First-principles data

With DD-RSH-CAM with spin-orbit coupling, we obtain for Sb1 Si1 Te3 (space group R-3, No. 148) a calculated band gap Eg of 0.7 eV. Experimentally, it has a band gap of 0.6 eV (powder, optical absorption edge).
Calculations on As2 O2 Sr2 Zn3 (space group I4/mmm, No. 139) with HSE06 yield a calculated band gap Eg of 1.5 eV.
Calculations on orthorhombic potassium thiocyanate with HSE06 yield a calculated band gap Eg of 5.3 eV.
Calculations on Be1 Sb2 Sn1 (space group I-42d, No. 122) with HSE06 yield a calculated band gap Eg of 0.6 eV.
With HSE06, we obtain for Cu1 S2 Sc1 (space group P3m1, No. 156) a calculated band gap Eg of 1.9 eV. Experiment gives it a band gap of 2.05 eV (powder, diffuse reflection spectroscopy).
Calculations on Ag1 Hf1 K1 Te3 (space group P21/m, No. 11) with HSE06 yield a calculated band gap Eg of 0.7 eV.
Calculations on C1 Ti1 Zr1 (space group R3m, No. 160) with r2SCAN yield a calculated band gap Eg of 0.0 eV.
With r2SCAN, we obtain for Sm1 Tl1 Zn1 (space group P63/mmc, No. 194) (remark: 4f levels left out) a calculated band gap Eg of 0.0 eV.
Calculations on N4 Sc4 Ti1 (space group I4/m, No. 87) with HSE06 yield a calculated band gap Eg of 0.0 eV.
Calculations on dibarium trisilicate (space group P21, No. 4) with HSE06 yield a calculated band gap Eg of 6.3 eV.
Calculations on Li8NiTa7O24 (space group P1) with r2SCAN yield a calculated band gap Eg of 0.1 eV.
With r2SCAN, we obtain for Sr6VO8 (space group Fm-3m) a calculated band gap Eg of 0.8 eV.
Calculations on Ca1 Hf1 N2 (space group R-3m, No. 166) with r2SCAN yield a calculated band gap Eg of 0.9 eV.
Calculations on MgCd3Te4 (space group P-43m) with r2SCAN yield a calculated band gap Eg of 1.6 eV.
Calculations on Ca1 F6 Lu1 Na1 (space group P3, No. 143) with DD-r2SCANH with spin-orbit coupling yield a calculated band gap Eg of 13.1 eV.
Calculations on Nb2 Te3 (space group C2/m, No. 12) with r2SCAN yield a calculated band gap Eg of 0.0 eV.